Simulation summary

We ran r²SCAN on the (11-20) face of Au4GaSc2Zn (space group R-3m, rhombohedral) (film thickness 4.6 Å) and found that its calculated band gap is 0.00 eV.
We ran PBEsol+DMFT on NiWO4 (space group P21/c) and found that its calculated band gap is 1.05 eV. In experiments on NiWO4 (monoclinic wolframite, P2/c), the band gap is 3.0 eV (powder, 300 K, optical absorption).
We ran r²SCAN on scheelite-type CaMoO4 (space group I41/a) and found that its calculated band gap is 3.81 eV. Experimentally, CaMoO4 (I41/a) has a band gap of 3.79 eV (tetragonal scheelite, powder, UV-vis diffuse reflectance).
We ran HSE06 on GaI5Na4 (space group C2/m, monoclinic) and found that its calculated band gap is 3.85 eV.
We ran HSE06 on the (10-10) face of Pt2RuSc3 (space group P-3m1, trigonal) (film thickness 15.8 Å) and found that its calculated band gap is 0.00 eV.
When a film, in (11-20) orientation, of CaLa2P (slab thickness of about 8 Å, indexed in the ordered cell, Ca atoms nearest the surface replaced with Sr) is calculated with HSE06, the calculated band gap is 0.00 eV.
When the (1 1 0) face of AlPt2Ti (space group P4/mmm, tetragonal) (film thickness 6.0 Å) is calculated with HSE06, the calculated band gap is 0.00 eV.
When NiRh2 (space group Pmmn, orthorhombic) is calculated with HSE03, the calculated band gap is 0.00 eV.
We ran rVV10 on NiC4N2H8O4 (space group C2/m) and found that its calculated band gap is 0.93 eV.
When CoPdPt2Se6 (space group R-3) is calculated with PBEsol+DMFT, the calculated band gap is 0.00 eV.
We ran LDA on Ba2Ge2Mg6Si (space group Amm2, orthorhombic) and found that its calculated band gap is 0.00 eV.
We ran LDA on a 2D sheet of Pt3Se10Ti2 (space group C2/m, monoclinic) (1 monolayer) and found that its calculated band gap is 0.19 eV.
We ran HSE12 on Ga2S4Sr (space group I422, tetragonal) and found that its calculated band gap is 4.27 eV. When Ga2S4Sr (orthorhombic, Fddd) is measured, the band gap is 4.4 eV.
We ran r²SCAN on the (0 0 1) face of Co2Fe3 (space group I4/mmm, tetragonal) (film thickness 21.1 Å) and found that its calculated band gap is 0.00 eV.
We ran GGA-PBEsol on a (110) film of Zr3RuO (about 9 Å thick (on the ordered crystal's own axes), with Hf for the outermost Zr) and found that its calculated band gap is 0.00 eV.
When a 2D sheet of Hf2S5SeTi (space group Cm, monoclinic) (2 ML) is calculated with r²SCAN+D3(BJ), the calculated band gap is 0.72 eV.